First-principles data

Formula  Symmetry  Case  Theory  Result  lab value
Sr2MgGe2O7 melilite  -  -  an estimate of Ce³⁺'s light (PBEsol ΔSCF and a learned potential's force constants)  Ce(III) luminescence Stokes shift (est.) 0.30 eV; estimated PL linewidth of each Ce(III) doublet component at room temperature 220 meV  -
Tl3BSe3  P21/m  -  the study of doping limits (r2SCAN, against HSE06's band edges)  E_CBM − E_pin for n-type doping 0.56 eV  -
La2GaN3  C2/c  (010) surface  r2SCAN+rVV10  surface formation energy 1.29 J/m²  -
double perovskite barium yttrium niobate  -  -  DD-r2SCANH with spin-orbit coupling  calculated electronic band gap 5.37 eV  band gap 3.8 eV (powder, diffuse reflectance)
RhZn  Pm-3m  (211) surface  r²SCAN  WF 4.60 eV  -
Fe2Ni5Ga (112) surface  P4/mmm  -  r²SCAN  surface formation energy 2.05 J/m²  -
Pr2NiIr3 (0001) surface  R-3m  without spin polarization  r²SCAN  surface formation energy 1.68 J/m²  -
LiMnI3  C2/m  -  r2SCAN+U+rVV10  net magnetic moment μ 0.00 μB/atom  -